Simulation summary

Experiment gives ThSe2 (Pnma) a volume of 25.41 Å³/atom (diffraction). When orthorhombic thorium(IV) selenide in Pnma, orthorhombic is calculated with r²SCAN+rVV10, the volume is 25.4 Å³/atom.
We ran r²SCAN on BaU4Pt5 in Cmcm and found that its volume is 24.4 Å³/atom.
When trigonal NdCa2N2Cl in P-3m1, trigonal is calculated with vdW-DF-cx, the volume is 18.0 Å³/atom.
When monoclinic Al2AgO4 in P21/m, monoclinic is calculated with GGA-PBEsol, the volume is 10.8 Å³/atom.
When TiO (Fm-3m) is measured, the volume is 9.89 Å³/atom (diffraction). We ran r²SCAN on monoclinic titanium(II) oxide in C2/m, monoclinic and found that its volume is 10.9 Å³/atom.
When monoclinic BeHgO2 in P21, monoclinic is calculated with r²SCAN+rVV10, the volume is 11.9 Å³/atom.
When orthorhombic InAcN2 in Pnma, orthorhombic is calculated with r²SCAN, the volume is 16.6 Å³/atom.
We ran r²SCAN on monoclinic TiGe2O6 in C2/c, monoclinic and found that its volume is 14.6 Å³/atom.
When trigonal HfPd5Mg6Br36 in P321, trigonal is calculated with HSEsol, the volume is 28.8 Å³/atom.
We ran r²SCAN on tetragonal In8CsAs7Te2 in P-4m2, tetragonal and found that its volume is 31.1 Å³/atom.
When Sn (I41/amd) is measured, the volume is 27.05 Å³/atom (diffraction). We ran r²SCAN+rVV10 on Sn in I4/mmm and found that its volume is 30.3 Å³/atom.
We ran r²SCAN+rVV10 on La4Pd2ThTe8 in P21 and found that its volume is 31.2 Å³/atom.
We ran r²SCAN+rVV10 on orthorhombic InNaK4S4 in I222, orthorhombic and found that its volume is 28.8 Å³/atom.
We ran r²SCAN+rVV10 on orthorhombic Be2ZnHgTe4 in P2221, orthorhombic and found that its volume is 26.4 Å³/atom.
In the lab, PtAl2 (Fm-3m) shows a volume of 17.20 Å³/atom (diffraction). We ran r²SCAN on fluorite-type PtAl2 in Fm-3m and found that its volume is 17.1 Å³/atom.
We ran r²SCAN on orthorhombic Al3GaMn2B2 in Pmmn, orthorhombic and found that its volume is 12.0 Å³/atom.
We ran r²SCAN+U+rVV10 on orthorhombic CuMgO3H3 in P212121, orthorhombic and found that its volume is 8.6 Å³/atom.
When monoclinic Zr19Te20 in Pm, monoclinic is calculated with r²SCAN, the volume is 25.0 Å³/atom.
We ran r²SCAN+U on orthorhombic FeY2SbO7 in Imma, orthorhombic and found that its volume is 12.2 Å³/atom.
We ran r²SCAN+rVV10 on Ag3Cl4 in R-3m and found that its volume is 21.9 Å³/atom.
When monoclinic Cs2Rb2Ge4Ta2O15 in C2, monoclinic is calculated with r²SCAN, the volume is 17.4 Å³/atom.
Measurements on CuGaCl4 (P-42c) find a volume of 24.90 Å³/atom (288 K, diffraction). When CuGaCl4 in I-4 is calculated with r²SCAN, the volume is 25.1 Å³/atom.
When Ba2PdSi in R3m is calculated with r²SCAN+rVV10, the volume is 37.2 Å³/atom.
We ran r²SCAN on EuAg8Hg15Ga8S32 in P-4 and found that its volume is 23.9 Å³/atom.